We ran DFT-PBEsol on trigonal ordered VS₀.₂₅Se₀.₂₅Te₁.₅ (P3m1) (remark: doubtful: it includes the strain energy of another functional's geometry) and found that its formation energy is -0.4 eV/atom.
We ran DFT-PBEsol on NaLiS2 (P63/mmc) and found that its formation energy is -0.8 eV/atom.
When orthorhombic VBiNi₂O₆ (Cmcm) is calculated with PBE+U, the formation energy is -1.8 eV/atom.
When CuSbSe2 (P4mm) is calculated with rev-vdW-DF2 (remark: doubtful: it includes the strain energy of another functional's geometry), the formation energy is 0.0 eV/atom. In the lab, CuSbSe2 (Pnma) shows a formation enthalpy of -98.49 kJ/mol, or -0.2552 eV/atom (powder, 298 K, EMF).
We ran PET-OMat-S (machine-learned potential) on Ti4InAlC2 (P-6m2) and found that its formation energy is -0.7 eV/atom.
When monoclinic ZrSSe (C2/m) is calculated with r2SCAN+D3(BJ), the formation energy is -1.7 eV/atom.
When Ti3Co3GeSi2 (P-6) is calculated with DFT-PBEsol, the formation energy is -0.8 eV/atom.
When orthorhombic ordered PbZr₀.₅Ti₀.₅O₃ (Pmm2) is calculated with SCAN (remark: doubtful: it includes the strain energy of another functional's geometry), the formation energy is -2.7 eV/atom.
When In2GaSeS3 (P3m1) is calculated with PBE+D3, the formation energy is -0.6 eV/atom.
We ran PBE+rVV10L on orthorhombic PtTiSi (Pnma) (remark: doubtful: it includes the strain energy of another functional's geometry) and found that its formation energy is -1.0 eV/atom.
When trigonal ordered Cd₀.₈₇₅Mg₀.₁₂₅Se (P3m1) is calculated with DFT (LDA) (remark: doubtful: it includes the strain energy of another functional's geometry), the formation energy is -0.6 eV/atom.
When monoclinic CaCdMg₂Te₄ (Cm) is calculated with DFT-PBEsol, the formation energy is -0.8 eV/atom.
We ran DFT-PBE on HfTiB2 (P21/m) and found that its formation energy is -0.7 eV/atom.
We ran rSCAN on tetragonal SiPdGe (P4/nmm) (remark: doubtful: it includes the strain energy of another functional's geometry) and found that its formation energy is 0.0 eV/atom.
We ran MS2 on orthorhombic Nb₂TaHfC₄ (Cmmm) (remark: doubtful: it includes the strain energy of another functional's geometry) and found that its formation energy is -0.7 eV/atom.
We ran SevenNet-l3i5 (machine-learned potential) on Al2Ta (P6/mmm) and found that its formation energy is -0.3 eV/atom.
We ran DFT-PBEsol on trigonal RuCuAg (P3m1) and found that its formation energy is 0.3 eV/atom.
We ran SevenNet-0 (machine-learned potential) on monoclinic TiTaHf₂Si₄ (Pm) and found that its formation energy is -0.8 eV/atom.
When monoclinic Zn₄SbB₃O₁₀ (Cm) is calculated with PBE+D3, the formation energy is -1.8 eV/atom.
We ran MS2 on Pd2InAs (Pmn21) (remark: doubtful: it includes the strain energy of another functional's geometry) and found that its formation energy is -0.5 eV/atom.
When TiSnSi2O8 (C2) is calculated with DFT-r2SCAN, the formation energy is -2.7 eV/atom.
We ran DFT-PBEsol on hexagonal HfSiC₂ (P6₃mc) (remark: doubtful: it includes the strain energy of another functional's geometry) and found that its formation energy is 0.0 eV/atom.
When hexagonal CdRbBr₃ (P6₃/mmc) is calculated with WC (remark: doubtful: it includes the strain energy of another functional's geometry), the formation energy is -1.3 eV/atom. Experimentally, CdRbBr3 (Pnma) has a formation enthalpy of -727 kJ/mol (by solution calorimetry).
When Cs2SeBr6 (Fm-3m) is calculated with DFT-PBEsol, the formation energy is -1.1 eV/atom.